Simulation summary

| Compound | Symmetry | Case | measured | Method | Remark | Result |
|---|---|---|---|---|---|---|
| face-centered cubic Ir | - | ε_[111] = -2.25%, uniaxial | unstrained Ir (fcc, Fm-3m): a = 3.84 Å (298 K), density 22.42 g/cm³ (293 K) | r2SCAN meta-GGA | - | lattice constant a 3.830 Å; density 22.73 g/cm³; mean distance to the nearest neighbour 2.683 Å; shortest distance from Ir to its first shell of neighbours 2.683 Å; longest distance from Ir to its first shell of neighbours 2.733 Å; mean transverse strain 0.525 % |
| CoCu4 | C2/m | - | - | HSE06 hybrid DFT | - | net magnetic moment 0.40 μB/atom |
| NiAs-type TiAs | - | at 8 GPa | - | r2SCAN meta-GGA | - | phonon-limited resistivity at 300 K 30.9 μΩ cm |
| LaCaSi2 | Amm2 | - | - | TM | - | volume 24.0 Å³/atom |
| Zn2BaAs2 | P4/mmm | - | Zn2BaAs2 (tetragonal ThCr2Si2-type (beta), I4/mmm): band gap 0.23 eV (ceramic, four-probe dc conductivity) | r2SCAN meta-GGA | - | calculated band gap 0.00 eV |
| CuPt2Ta | I4/mmm | - | - | DFT-LDA | - | density of states within about 0.2 eV of the Fermi level 0.377 states/eV per atom; mean Fermi velocity 3.378 10⁵ m/s |
| ZrMgO3 | R32 | - | - | DFT (PBEsol) | - | formation energy -3.09 eV/atom |
| AlCuTi | P4/nmm | - | - | r2SCAN meta-GGA | doubtful | Drude plasma energy (along c) 3.509 eV |
| Sn2In4SeS | I-4 | - | - | PBE0-1/3 | - | volume 31.5 Å³/atom |
| CuMgCa | I4mm | - | - | PET-OMat-S (machine-learned potential) | - | formation energy -0.06 eV/atom |
| GaCo2Fe | Fm-3m | (001)-plane biaxial strain: +2.4%, cell clamped out of plane | - | rSCAN | - | density of states within about 0.2 eV of the Fermi level 0.520 states/eV per atom; mean Fermi velocity 4.080 10⁵ m/s; spin polarisation near the Fermi level -29.43 %; largest spin moment on one atom 2.959 μB |
| AlLuGa2S6 | R3 | - | - | DFT (PBEsol) | - | static dielectric constant 24.1 |
| PtNiBa4 | P2/m | - | - | HISS | - | volume 45.5 Å³/atom |
| geversite (PtSb2) | - | - | a = 6.44 Å (pyrite type), density 10.91 g/cm³ (geversite, pyrite type) | r2SCAN meta-GGA | - | lattice constant a 6.503 Å; density 10.59 g/cm³; mean distance to the nearest neighbour 2.697 Å; shortest distance from Sb to its first shell of neighbours 2.697 Å; longest distance from Sb to its first shell of neighbours 2.807 Å |
| Pt2Mo-type Ni2Mo | Immm | (001)-plane biaxial strain: -4.5%, cell clamped out of plane | - | PET-OMAD-S (machine-learned potential) | - | lowest optical phonon at the zone centre (negative if imaginary) 208.2 cm⁻¹ |
| PdCu4Sb | F-43m | +2.25% shear strain between [001] and [110] | - | PET-OMAD-S (machine-learned potential) | - | energy relative to the unstrained cell 0.786 meV/atom; shear stress 0.847 GPa |
| AlIrHfMg | F-43m | - | - | HSE03 | - | mean electron effective mass 1.14 m_e |
| Hf3SSe4Te | P3m1 | - | - | rVV10 | - | lowest optical phonon at the zone centre (negative if imaginary) 17.88 cm⁻¹ |
| Cs2S | Fm-3m | - | Cs2S (Pnma): volume 39.93 Å³/atom (diffraction) | r2SCAN+D3(BJ) | - | volume 44.4 Å³/atom |
| MgYPd4 | F-43m | - | - | mBEEF | - | volume 17.5 Å³/atom |
| MgPb4Se5 | Immm | - | - | HSE06 hybrid DFT | - | calculated band gap 0.86 eV |
| AlInTaHf | P4mm | - | - | HSEsol | - | lowest optical phonon at the zone centre (negative if imaginary) 91.35 cm⁻¹ |
| ZnCd2SeS2 | Cmc2_1 | - | - | mBEEF | - | formation energy -0.76 eV/atom |
| CuCaSb | P4/nmm | - | CuCaSb (P63/mmc): volume 23.29 Å³/atom (diffraction) | DFT (PBEsol) | - | volume 22.1 Å³/atom |